First-principles data

| Crystal | Symmetry | experiment | Theory | Result |
|---|---|---|---|---|
| ReK2F8 | #62 | - | HSE | calculated min. direct gap 4.17 eV; calculated Eg (with SOC) 3.18 eV |
| Ag3PTe4 | #31 | - | HSE | calculated min. direct gap 0.64 eV |
| Al2SiSe | #122 | - | HSE | calculated min. direct gap 1.97 eV |
| AgBaSeF | #129 | - | HSE | calculated min. direct gap 2.33 eV |
| Tl2Te3 | #9 | Tl2Te3 (C2/c): band gap = 0.7 eV (single crystal, conductivity and Hall effect), band gap = 0.7 eV | HSE | calculated min. direct gap 1.17 eV; calculated Eg (with SOC) 0.52 eV |
| ordered InSb0.5P0.5 | #122 | - | HSE | calculated min. direct gap 0.75 eV; calculated Eg (with SOC) 0.63 eV |
| 4H-SiC | - | SiC (cubic, F-43m): smallest direct gap = 6.0 eV (300 K) | HSE | calculated min. direct gap 4.37 eV |
| AgSr2O3 | #71 | - | r²SCANh | calculated min. direct gap 0.90 eV; calculated Eg (with SOC) 0.74 eV; D_calc 5.89 g/cm3; energy above the lowest-energy combination of other phases -8 meV atom⁻¹ |